Calculated properties

With PBE, we obtain for TiIrAl [P3m1] a density of states N(E) averaged over approximately EF ± 0.2 eV of 1.047 states/eV per atom, an average band velocity magnitude at EF of 2.544 10⁵ m/s, a Hill-averaged shear modulus GH of 53.62 GPa, a Hill-averaged Young's modulus of 144.9 GPa, a C11 of 268.4 GPa and a C12 of 87.16 GPa.
Calculations on ZrSi5C6 [P3m1] with optB88-vdW yield a hole effective mass (harmonic mean over directions) of 0.269 mₑ.
With PET-OMat-S (machine-learned potential), we obtain for SiGe11 [P3m1] (ε_[11-20] = -1.5%, uniaxial) an energy difference ΔE with respect to the unstrained lattice of 1.968 meV atom⁻¹ and a uniaxial tensile stress (negative in compression) of -1.763 GPa.
Calculations on NiCoFeMn [Pmm2] with r²SCAN yield a density of states N(E) averaged over approximately EF ± 0.2 eV of 0.732 states/eV per atom, an average band velocity magnitude at EF of 3.328 10⁵ m/s, a spin polarization P close to the Fermi level of -49.68 % and a maximum site-projected spin moment of 3.250 μ_B.
With RPBE, we obtain for OsK2I5Br [I4mm] a magnetic moment per atom of 0.22 μB/atom.
Calculations on In3Ag3Li2 [Cm] (ε_biax = +1.5% in the (001) plane) with PET-OMAD-S (machine-learned potential) yield an atomic volume of 18.4 Å^3/atom.
With GFN1-xTB (tight binding), we obtain for RhRu11 [Pmm2] an atomic volume of 14.1 Å^3/atom.
Calculations on Nb2CrFe [P4/mmm] with PBE yield a magnetic moment per atom of 0.13 μB/atom.
With PBE, we obtain for Cu3MoTi2 [P3m1] (under 15 GPa pressure) a density of states N(E) averaged over approximately EF ± 0.2 eV of 0.886 states/eV per atom.
With r²SCAN, we obtain for Al3BN4 [P-43m] (+2.4% biaxial strain in the (001) plane) a conduction-band effective mass of 0.48 mₑ.
With PBE, we obtain for CsAuSe [Cmcm] (+1.2% uniaxial strain along [100]) an atomic volume of 39.9 Å^3/atom. Measurements on unstrained CsAuSe (Cmcm) find a volume of 35.34 Å³/atom (diffraction).
Calculations on ScB5P6 [P-62m] with LDA yield a calculated energy band gap of 0.00 eV.
Calculations on Cr3Si-type PtMo3 with SevenNet-l3i5 (machine-learned potential) yield a heat of formation of -0.15 eV/atom.
With PBEsol, we obtain for Ge4Sn [I-4m2] (remark: without LO-TO splitting) a highest-frequency Γ mode without LO–TO splitting of 267 cm⁻¹.
Calculations on Co2HfPt2 [I4/mmm] with MACE-MPA-0 (machine-learned potential) yield a Hill-averaged shear modulus GH of 34.97 GPa, a Hill-averaged Young's modulus of 99.12 GPa, a C11 of 228.2 GPa, a C12 of 214.1 GPa, a C13 of 160.1 GPa and a C33 of 266.1 GPa.
With PBEsol, we obtain for Ni2CoGe6 [I4/mmm] a density of states N(E) averaged over approximately EF ± 0.2 eV of 0.406 states/eV per atom.
Calculations on MnCrTe2 [Pnnm] with LDA yield a density of states N(E) averaged over approximately EF ± 0.2 eV of 0.819 states/eV per atom and a maximum site-projected spin moment of 2.880 μ_B.
With PBEsol, we obtain for Mn2SSe [C2/m] a magnetic moment per atom of 0.00 μB/atom.
With PBEsol, we obtain for Hf2TiVO8 [Cm] (+3.6% biaxial strain in the (001) plane, other dimensions held) an avg. NN distance rNN of 1.901 Å, a minimum first-shell distance around V of 1.669 Å and a first-shell V bond distance (max.) of 1.669 Å.
Calculations on ZnNa4PAs [R3m] with HSE06@PBE yield a calculated energy band gap of 1.33 eV.
With PET-OMat-S (machine-learned potential), we obtain for Ni4LaNaSi2 [P-6m2] a C44 of 14.58 GPa, a Poisson's ratio (Hill) of 0.304, a speed of sound (longitudinal, polycrystalline) of 4.539 km s⁻¹, a shear sound speed (polycrystalline) of 2.408 km s⁻¹ and a Debye characteristic temperature from elastic data of 309.1 K.
With PBE, we obtain for monoclinic HfO2 a hole effective mass (harmonic mean over directions) of 2.390 mₑ.
With PBE, we obtain for Al5GaPSb4As [Pm] (ε_biax = +1.5% in the (100) plane) a conduction-band effective mass of 0.09 mₑ.
With GW (G0W0@LDA), we obtain for perovskite TaKO3 (ε_biax = -1.6% in the (001) plane) a calculated min. direct gap of 4.359 eV. As measured, unstrained TaKO3 (Pm-3m) has a smallest direct gap of 4.15 eV (295 K, spectroscopic ellipsometry).